DFT results

Na$_{3}$CuO$_{2}$ (R-3c, No. 167), Pt on the Cu site, 1/4 substitution / DFT (PBE) / length of lattice vector a 6.857 Å / unit-cell parameter c 13.81 Å / mean dopant–neighbour distance over the 2 closest atoms 1.948 Å / relative change in volume per atom 2.854 %
LaPt$_{5}$ (P6/mmm, No. 191) / RPBE / N(E) within ~0.4 eV of E$_{F}$ 0.685 states/eV per atom
Sc3B5As7P (Pm) / r2SCAN meta-GGA / calculated energy band gap 0.00 eV
GaN, thin (10-10)-oriented layer, thickness of about 14 Å, with substitution of the outermost Ga by Al / r2SCAN meta-GGA / electron affinity (EA) 3.43 eV
Cd$_{2}$SnO$_{4}$ (Pbam, No. 55) / HSE06@PBE / calculated minimum vertical band gap 2.033 eV
(100)-oriented IrCu$_{2}$Al$_{3}$ surface (Cmmm, No. 65), 8.4 Å thick layer / DFT (PBEsol) / N(E) within ~0.2 eV of E$_{F}$ 0.270 states/eV per atom
osbornite (TiN), As on the N site, 1/16 substitution / DFT (PBEsol) / length of lattice vector a 4.275 Å / mean dopant–neighbour distance over the 6 closest atoms 2.327 Å / relative change in volume per atom 4.989 %
HfZrCN (Pmn21) / r2SCAN+D3(BJ) (remark: doubtful: it includes the strain energy of another functional's geometry) / E$_{f}$ -1.42 eV/atom
WZ AlAs / DFT (PBEsol) / volume per atom 23.0 Å^3/atom; vs measured: AlAs (F-43m): volume 22.67 Å³/atom (diffraction)
Cu$_{2}$ZnHfS$_{4}$ (I-4, No. 82), neutral Zn-on-Hf antisite, 32-atom supercell / DFT-LDA / total spin magnetic moment of the cell 0.003 μB / max. atomic spin moment m$_{s}$ 0.000 μB
(11-20)-oriented wurtzite InAs surface, 8.5 Å thick layer / DFT-LDA / nearest-neighbor distance averaged over all atoms 2.581 Å / film thickness measured between the outermost atomic centers 6.853 Å / shortest interatomic distance 2.565 Å
CsRbPdCl$_{6}$ (F-43m, No. 216) / PET-MAD-S 1.6 (machine-learned potential) / E$_{f}$ -1.45 eV/atom
ε-Au$_{3}$In, Cd on the In site, doped with 12.5% cadmium / DFT (PBE) / N(E) within ~0.4 eV of E$_{F}$ 0.289 states/eV per atom
(0001)-oriented AgMg$_{3}$ surface (P6$_{3}$/mmc, No. 194), 4.9 Å thick layer / DFT (PBEsol) / nearest-neighbor distance averaged over all atoms 2.885 Å / film thickness measured between the outermost atomic centers 2.525 Å / shortest interatomic distance 2.885 Å
WSiC2 (R3m) / PET-OMat-S (machine-learned potential) (remark: without LO-TO splitting) / highest phonon wavenumber at q = 0 (without LO–TO splitting) 760 cm^-1
Ba3Sc2O6 (I4/mmm), (101) surface, 4.0 Å film / DFT (PBEsol) / IP 4.22 eV
CuZnO$_{2}$, thin (110)-oriented layer, ~8 Å thick ({110} of the parent tetragonal lattice) / HSE03 (remark: doubtful: this k-mesh is coarse for a metal) / electron affinity (EA) 4.73 eV
HfZrGeSnO8 (I-4) / r2SCAN meta-GGA / calculated width of the largest electronic gap close to E$_{F}$ 4.178 eV / calculated energy separation between the highest filled and lowest empty states 4.178 eV
TaNbMo2As8 (Cm) / DFT-LDA (remark: doubtful: it includes the strain energy of another functional's geometry) / E$_{f}$ -0.43 eV/atom
BN (P-6m2, No. 187), 2D form, 2-layer / GLLB-SC / m$_{e}$* 0.54 m₀
GeSiN$_{2}$O (P2$_{1}$, No. 4) / DFT (PBE) / length of lattice vector a 5.411 Å / lattice parameter b 5.029 Å / unit-cell parameter c 5.428 Å / ρ 3.641 g cm⁻³ / nearest-neighbor distance averaged over all atoms 1.707 Å / cell angle beta (conventional cell) 116.7 deg
α-cristobalite SiO$_{2}$ / r2SCAN meta-GGA (remark: doubtful: it includes the strain energy of another functional's geometry) / E$_{f}$ -3.05 eV/atom; vs measured: formation enthalpy -909 kJ/mol (α-cristobalite, 298 K)
TlInPb$_{2}$I$_{6}$ (Amm2, No. 38) / DFT (PBE) / mean interatomic distance between indium and its 8 nearest neighbouring atoms 3.712 Å
BaPbHfZrO$_{6}$ (Pmmm, No. 47) / DFT (PBEsol) / mean interatomic distance between lead and its 12 nearest neighbouring atoms 2.935 Å
LaCu2Sn2 (P4/nmm) / PET-OMat-S (machine-learned potential) / E$_{f}$ -0.48 eV/atom
WMoN$_{2}$ (P3m1, No. 156) / DFT-LDA (remark: doubtful: it includes the strain energy of another functional's geometry) / E$_{f}$ -0.68 eV/atom
(11-20)-oriented ScAl$_{2}$P$_{3}$ surface (P-6m2, No. 187), 3.6 Å thick layer / DFT (PBE) / γ$_{surf}$ 0.59 J/m^2
HfZrN$_{2}$Cl$_{2}$, Te on the Cl site (next to 3 Hf and 3 N) in a sheet, 1/8 substitution / DFT (PBE) (remark: doubtful) / work function 6.05 eV
(11-20)-oriented BeZnSe$_{2}$ surface (P3m1, No. 156), 5.8 Å thick layer / RPBE / IP 5.89 eV
InGa$_{3}$Se$_{2}$S$_{2}$ (P3m1, No. 156) / PBE+D3(BJ) / E$_{f}$ -0.59 eV/atom
Al$_{3}$P$_{2}$Sb (Imm2, No. 44) / HSE06@PBE / calculated energy band gap 1.28 eV
GeSb2S4 (R3m), neutral Sb-on-S antisite (site 1 of 4), 28-atom cell, from the pure elements / rev-vdW-DF2 / formation enthalpy 1.21 eV